When C6H14O5 (space group C2, monoclinic) is calculated with HSE06+D3(BJ), the volume is 7.7 Å³ per atom. Experimentally, C6H14O5 (C2) has a volume of 7.92 Å³/atom (296 K, diffraction).
When Fr2PdF5 (space group P4/mmm) (+0.5% biaxial strain in the (001) plane) is calculated with PET-MAD-S 1.6 (machine-learned potential), the volume is 22.1 Å³ per atom.